Simulation summary

Within DFT-r2SCAN, Ga3ZnTi5 (space group P63/mcm, no. 193) is found to have a mean atomic volume of 15.8 A^3/atom.
Within r2SCAN+rVV10, Sr2AsI (space group R-3m, no. 166) is found to have a mean atomic volume of 35.4 A^3/atom.
Within DFT-r2SCAN, Ni4BiO8 (space group R-3m, no. 166) is found to have a mean atomic volume of 12.2 A^3/atom.
Within DFT-r2SCAN, CaMoO4 (space group F-43m) is found to have a mean atomic volume of 32.4 A^3/atom. In the lab, CaMoO4 (I41/a) shows a volume of 12.99 Å³/atom (298 K, diffraction).
SrRbBO3 (space group P63/mmc, no. 194) was studied in DFT-r2SCAN, where its mean atomic volume equals 15.7 A^3/atom.
Bi5AgS8 (space group C2/m, no. 12) was studied in DFT-HSE06, where its mean atomic volume equals 25.7 A^3/atom.
A15 Mo3Pt (space group Pm-3n) was studied in revTPSS, where its mean atomic volume equals 15.3 A^3/atom. In the lab, it shows a volume of 15.50 Å³/atom (diffraction).
Within DFT-r2SCAN, zircon-type tantalum borate is found to have a mean atomic volume of 8.8 A^3/atom. Experimentally, it has a volume of 8.82 Å³/atom (diffraction).
Within DFT-r2SCAN, Ir3Sr2O8 (space group C2/m, no. 12) is found to have a mean atomic volume of 14.0 A^3/atom.
GaInMgTe4 (space group I-4, no. 82) was studied in r2SCAN+rVV10, where its mean atomic volume equals 33.3 A^3/atom.
Within DFT-r2SCAN, OsSc3O (space group Cmcm, no. 63) is found to have a mean atomic volume of 16.0 A^3/atom.
VTa2C2 (space group R-3m, no. 166) was studied in DFT-r2SCAN, where its mean atomic volume equals 11.9 A^3/atom.
WTi4C4 (space group I4/m, no. 87) was studied in DFT-r2SCAN, where its mean atomic volume equals 11.2 A^3/atom.
Within DFT-r2SCAN, Pd3Mn2 (space group Cmmm, no. 65) is found to have a mean atomic volume of 14.8 A^3/atom.
AlCoFe2 (space group Immm, no. 71) was studied in DFT-r2SCAN, where its mean atomic volume equals 11.8 A^3/atom.
ScMn2B (space group Cmcm) was studied in DFT-r2SCAN, where its mean atomic volume equals 13.0 A^3/atom.
Within DFT-r2SCAN, Au3Pd20Ge6 (space group Fm-3m, no. 225) is found to have a mean atomic volume of 15.9 A^3/atom.
Within r2SCAN+U, VLi2F6 (space group P42/mnm, no. 136) is found to have a mean atomic volume of 10.3 A^3/atom.
tetragonal lithium manganese oxide was studied in DFT-r2SCAN, where its mean atomic volume equals 9.8 A^3/atom. As measured, LiMn2O4 (Fd-3m) has a volume of 9.98 Å³/atom (diffraction).
Within DFT-r2SCAN, Al2(SeO4)3 (space group R-3) is found to have a mean atomic volume of 13.1 A^3/atom.
Within DFT-r2SCAN, Nb3Co4B7 (space group Cmcm) is found to have a mean atomic volume of 9.2 A^3/atom. Experiment gives it a volume of 9.40 Å³/atom (diffraction).
CdNaAs (space group P4/nmm, no. 129) was studied in r2SCAN+rVV10, where its mean atomic volume equals 23.2 A^3/atom. In the lab, CdNaAs (Pnma) shows a volume of 22.71 Å³/atom (diffraction).
FeAsO3 (space group Pnma, no. 62) was studied in r2SCAN+U, where its mean atomic volume equals 10.9 A^3/atom.
wurtz-stannite GaCd2AgS4 was studied in r2SCAN+rVV10, where its mean atomic volume equals 23.1 A^3/atom. Measurements on GaCd2AgS4 (Pmn21) find a volume of 23.30 Å³/atom (293 K, diffraction).
AlK3O3 (space group C2/m, no. 12) was studied in DFT-r2SCAN, where its mean atomic volume equals 17.1 A^3/atom.
CdI2-type hafnium disulfide was studied in rev-vdW-DF2, where its mean atomic volume equals 22.1 A^3/atom.
Within DFT-r2SCAN, Hg-1212 (Hg-1212) is found to have a mean atomic volume of 15.9 A^3/atom.
Within DFT-r2SCAN, RhYTe (space group F-43m, no. 216) is found to have a mean atomic volume of 22.9 A^3/atom.
Within DFT-r2SCAN, CaCoN (space group P42/mmc) is found to have a mean atomic volume of 14.9 A^3/atom.
ScLaGe (space group I4/mmm, no. 139) (nonmagnetic calculation) was studied in DFT-r2SCAN, where its mean atomic volume equals 25.9 A^3/atom.
alpha-rubidium azide (space group I4/mcm, no. 140) was studied in r2SCAN+rVV10, where its mean atomic volume equals 18.0 A^3/atom.
InLiK2F6 (space group Fm-3m, no. 225) was studied in DFT-r2SCAN, where its mean atomic volume equals 13.8 A^3/atom.